## crednerite CuMnO₂
WC results
remark: not the ground state
maximum local spin moment: 3.481 μ_B
experimental value: ordered moment 3.03 μB (for Mn, roughly, at 4 K, by neutron diffraction, on a powder)

## Mn3S2Se (I-4m2), -3.6% biaxial strain in the (001) plane, other dimensions held
GGA-PBE results
remark: not the ground state
N(E) within ~0.2 eV of EF: 0.557 states/eV per atom
near-EF spin polarization: -35.21 %
maximum local spin moment: 4.236 μ_B
strain-induced change in total energy: 19.75 meV per atom
mean in-plane stress σ∥ (positive = tensile): -3.421 GPa

## tetragonal ScTa₂Fe (P4/mmm, tetragonal)
SevenNet-l3i5 (machine-learned potential) results
remark: without LO-TO splitting
top zone-centre optical mode: 165 cm⁻¹

## trigonal AgAuCuBi (P3m1, trigonal)
WC results
N(E) within ~0.2 eV of EF: 0.412 states/eV per atom
mean Fermi velocity ⟨vF⟩: 7.646 10⁵ m/s

## trigonal WMoSi₂C₄ (P3m1, trigonal), (0001) plane strained biaxially by -0.5%
LDA results
N(E) within ~0.2 eV of EF: 0.396 states/eV per atom

## rock-salt YAs (Fm-3m)
GGA-PBE results
Voigt-Reuss-Hill Poisson ratio ν_VRH: 0.226
longitudinal sound speed in the polycrystalline material: 5.136 km s⁻¹
vt (polycrystal): 3.057 km s⁻¹
θD^el: 346.1 K

## orthorhombic CaSn (Cmcm, orthorhombic), uniaxial ε_[001] = +2%, ε⊥ = 0
WC results
remark: doubtful
mean Fermi velocity ⟨vF⟩: 4.145 10⁵ m/s

## nitratine (sodium nitrate), (112̄0) plane strained biaxially by -1.5%
GGA-PBE results
remark: doubtful
hole effective mass (harmonic mean over directions): 6.961 m₀